First-principles data

cubic hafnium disilicide (#225) | MACE-MPA-0 (machine-learned potential) | relative energy E_rel (reference: Fddd structure) 704.1 meV atom⁻¹
orthorhombic Bi2FeAlO6 (#38) | GGA-PBE (remark: not the ground state) | magnetization M 0.38 μB/atom
α-nickel monosulfide, +2.4% isotropic strain within the (11-20) plane | PBE+D2 (remark: doubtful) | average Fermi velocity 3.150 10⁵ m/s
wurtzite GaP (P63mc) | PW91 | G_H 49.76 GPa | polycrystalline Young's modulus (Hill) 122.2 GPa | elastic tensor component C11 143.3 GPa | elastic tensor component C12 43.32 GPa | elastic tensor component C13 31.33 GPa [measured: GaP (F-43m): shear modulus 55.3 GPa (isotropic average of measured elastic constants), Young's modulus 139 GPa (polycrystal, 298 K)]
monoclinic PbCdS2O6 (#6), +1.5% isotropic strain within the (001) plane | PET-OMAD-S (machine-learned potential) | strain energy per atom 1.490 meV atom⁻¹ | average in-plane stress (tensile positive) 1.107 GPa
KNbO3 (P4mm), +2.25% biaxial strain in the (001) plane | LDA | lowest Γ-point phonon frequency excluding acoustic modes (imaginary reported as negative) -248.1 1/cm | direction-averaged optical dielectric constant 6.443 | zero-frequency electronic refractive index (directional average) 2.538 [measured: unstrained KNbO3 (Amm2): electronic permittivity 4.69, refractive index 2.33 (at 633 nm)]
cubic MgPb3 (#221), in the unit cell of MgIn3 | r²SCAN (remark: doubtful) | average Fermi velocity 8.307 10⁵ m/s
hexagonal CrNbS4 (#187) | rVV10 (remark: doubtful) | average volume per atom 18.4 A^3/atom
orthorhombic CsNSe (#38) | r²SCAN | volumetric mass density 4.419 g cm⁻³ | nearest-neighbor distance averaged over all atoms 2.173 angstrom | cell length a 3.769 angstrom | lattice parameter b 6.134 angstrom | lattice parameter c 7.344 angstrom | mean distance between the Se site and its first-shell neighbors 1.709 angstrom
rhombohedral Hf2Zr2CN2 (#160), +1.5% isotropic strain within the (0001) plane | GGA-PBE | average volume per atom 14.2 A^3/atom
Ca6As2Cl3Br3 (P-4m2) | PET-OMAD-S (machine-learned potential) | G_H 25.08 GPa | polycrystalline Young's modulus (Hill) 61.92 GPa | elastic tensor component C11 91.85 GPa | elastic tensor component C12 12.07 GPa | elastic tensor component C13 12.39 GPa | elastic tensor component C33 92.34 GPa
HfZr2NbO8 (P-4m2), +3% biaxial strain in the (110) plane, other dimensions held | GGA-PBEsol (remark: doubtful) | density of states within about 0.4 eV of the Fermi energy 0.253 states/eV per atom
Hf3W2Si3 (P63/mcm) | MACE-MPA-0 (machine-learned potential) (remark: without LO-TO splitting) | highest-frequency Γ mode without LO–TO splitting 344 1/cm
O3-NaNiO2 (R-3m) | GGA-PBE | density of states within about 0.2 eV of the Fermi energy 0.545 states/eV per atom | average Fermi velocity 1.349 10⁵ m/s | spin polarization around the Fermi energy 99.93 % | highest spin magnetic moment among all atomic sites 0.747 Bohr magnetons [measured: NaNiO2 (monoclinic Jahn-Teller distorted layered structure, C2/m): ordered moment 1 μB (powder, for Ni, neutron diffraction)]
ZrPtSe3Te, sheet, +1% biaxial strain in its plane | GGA-PBE (remark: doubtful) | density of states within about 0.2 eV of the Fermi energy 0.203 states/eV per atom
monoclinic Al8C3Si3 (#8), -2% isotropic strain within the (001) plane | PET-OMat-S (machine-learned potential) | average volume per atom 15.5 A^3/atom
tetragonal Na2MnZnSb2 (#115) | GGA-PBE | formation energy -0.28 eV atom⁻¹
hexagonal diamond Si (P63/mmc), -1% uniaxial strain along [1-100] | PBE0 | computed band gap 1.58 eV [measured: unstrained Si (4-layer polytype, P63/mmc): band gap 1.2 eV (optical transmission)]
monoclinic CSi3O8 (#12) | r2SCAN+D3(BJ) (remark: without LO-TO splitting) | highest-frequency Γ mode without LO–TO splitting 1005 1/cm
tetragonal InMn2AlSn2 (#99), FM state | LDA | formation energy 0.07 eV atom⁻¹
InOBr (Pmmn), +3% uniaxial strain along [010] | PBE+D3(BJ) | maximum first-shell bond length around indium 2.247 angstrom | average transverse strain -0.909 %
tetragonal V2TeO6 (#136) | PBE+U | highest spin magnetic moment among all atomic sites 1.830 Bohr magnetons
Na2S3 (Cmc21), on the lattice of Na2Se3 | GGA-PBEsol | nearest-neighbor distance averaged over all atoms 2.462 angstrom | mean distance between the S site and its first-shell neighbors 2.115 angstrom
monoclinic SnGeSiS6 (#9), -1% isotropic strain within the (001) plane | r²SCAN | strain energy per atom 0.717 meV atom⁻¹ | average in-plane stress (tensile positive) -0.391 GPa
germanium | r²SCAN | average volume per atom 22.9 A^3/atom [measured: volume 22.63 Å³/atom (298 K, diffraction)]
orthorhombic TaIrS4 (#31), -0.8% isotropic strain within the (001) plane | PBE+D3(BJ) | maximum first-shell bond length around sulfur 2.571 angstrom | relative change in the (001) interplanar spacing 0.588 %
TaNbN2 (P-6m2), -1.2% biaxial strain in the (0001) plane | LDA | density of states within about 0.2 eV of the Fermi energy 0.075 states/eV per atom
monoclinic ordered Hf0.5Zr0.5O2 (#14) | GGA-PBE (remark: doubtful) | effective mass of electrons 0.78 m₀
Fe3Ni2 (P4/mmm), -1% biaxial strain in the (001) plane | GGA-PBEsol | average volume per atom 10.7 A^3/atom
tetragonal CaMnSi (#129) | r²SCAN | density of states within about 0.2 eV of the Fermi energy 0.664 states/eV per atom | spin polarization around the Fermi energy -44.23 % | highest spin magnetic moment among all atomic sites 2.618 Bohr magnetons [measured: ordered moment 2.84 μB (powder, for Mn, neutron diffraction)]
rhombohedral ordered PbS0.5Se0.5 (#166), in the unit cell of Sn2SSe | GGA-PBEsol | G_H 35.76 GPa | polycrystalline Young's modulus (Hill) 93.20 GPa | elastic tensor component C11 126.5 GPa | elastic tensor component C12 43.27 GPa | elastic tensor component C13 67.72 GPa | elastic tensor component C33 100.4 GPa
orthorhombic Al5NP4 (#44) | PET-OMAD-S (machine-learned potential) | average volume per atom 18.0 A^3/atom